Calculated properties

* monoclinic Fe3 In4 Mn1 O12 (C2/c): r2SCAN+U+rVV10 largest atomic moment 4.01 μB, magnetisation 0.00 T, lead of parallel spins over the best other order -54 meV per magnetic atom
* ilmenite-type MnGeO$_{3}$ (R$\bar{3}$): r2SCAN+U largest atomic moment 4.16 μB, magnetisation 0.00 T, lead of parallel spins over the best other order -41 meV per magnetic atom [observed: ordered moment 4.6 μB (for Mn, 4.2 K, time-of-flight neutron powder diffraction)]
* orthorhombic O1 Rh1 Se1 (Iba2): r2SCAN+rVV10 (remark: the magnetic order is undecided) largest atomic moment 0.36 μB, magnetisation 0.07 T, size of the spin polarisation at Fermi level 4 %, lead of parallel spins over the best other order 0.0 meV per magnetic atom
* monoclinic O6 Os1 Sb2 (C2/c): r²SCAN largest atomic moment 1.02 μB, magnetisation 0.00 T